NbLaBa2O6 (C2/m, No. 12), uniaxially strained by +2% along [010] by DFT-r2SCAN -> atomic volume 16.3 Å^3/atom [observed: unstrained NbLaBa2O6 (C2/m): volume 16.10 Å³/atom (diffraction)]
CaSbAsO6 (P312) by DFT-r2SCAN -> atomic volume 12.4 Å^3/atom
MnP-type NiSi (Pnma), +2.25% uniaxial strain along [010] by DFT-HSE06 -> atomic volume 11.9 Å^3/atom [observed: unstrained NiSi (Pnma): volume 12.09 Å³/atom (diffraction)]
AgRuNb2 (P4/mmm, No. 123) by PET-OMat-S (machine-learned potential) -> atomic volume 16.7 Å^3/atom
BaTiN2 (P4/nmm) by DFT-r2SCAN -> atomic volume 16.0 Å^3/atom
Ga2In2S5Se (C2, No. 5), uniaxially strained by -3% along [100] by DFT-HSE06 -> atomic volume 20.5 Å^3/atom
Heusler MnCo2Sb, under 1.5 GPa pressure by DFT-PBEsol -> atomic volume 12.9 Å^3/atom
Pd3RhSc4 (P4/mmm, No. 123) by r2SCAN+SOC -> atomic volume 17.5 Å^3/atom
Rb2KAu3Sb2 (R-3m), at 2 GPa by r2SCAN-L -> atomic volume 30.4 Å^3/atom
BiAgCaSr (F-43m, No. 216) by DFT-PBEsol -> atomic volume 28.9 Å^3/atom
CdNbBr4 (C2/m, No. 12) by rVV10 (remark: doubtful: it relaxed to a cell whose proportions differ from the given one's by over 8%) -> atomic volume 28.8 Å^3/atom
Li2ScGaTe4 (I-4) by DFT (LDA) -> atomic volume 30.1 Å^3/atom
NbZrSiC (P-6m2, No. 187) by r2SCAN+SOC -> atomic volume 15.0 Å^3/atom
ZnBeTe2 (P-4m2, No. 115), uniaxially strained by -1.6% along [110] by DFT-r2SCAN -> atomic volume 25.4 Å^3/atom
Au2RbCs3P2 (Pm, No. 6) by PBEsol+D3(BJ) -> atomic volume 29.5 Å^3/atom
Al7P2As2Sb3 (R3m) by DFT-HSE06 -> atomic volume 24.8 Å^3/atom
GaO (Imm2, No. 44), uniaxially strained by -1% along [010] by DFT-r2SCAN -> atomic volume 15.2 Å^3/atom
ZrVS4 (P2/m) by BEEF-vdW (remark: doubtful: it relaxed to a cell whose proportions differ from the given one's by over 8%) -> atomic volume 21.9 Å^3/atom
Pt3NiLa4Si4 (C2, No. 5), under 0.5 GPa pressure by DFT-HSE06 -> atomic volume 21.5 Å^3/atom
cubic perovskite CaCsBr3 (Pm-3m, No. 221) by CHGNet 0.3.0 (machine-learned potential) -> atomic volume 38.6 Å^3/atom
Zn2RuZr3 (P4/mmm, No. 123) by DFT-PBEsol -> atomic volume 17.5 Å^3/atom
Mg2HgZn2Se5 (I-4m2), at 2 GPa by LDA+U -> atomic volume 23.4 Å^3/atom
Mg2SiO4 (Fddd, No. 70) by DFT-PBEsol -> atomic volume 10.5 Å^3/atom [observed: Mg2SiO4 (Pnma): volume 10.37 Å³/atom (295 K, diffraction)]
NiPtZr4 (P4/mmm, No. 123) by HISS -> atomic volume 19.2 Å^3/atom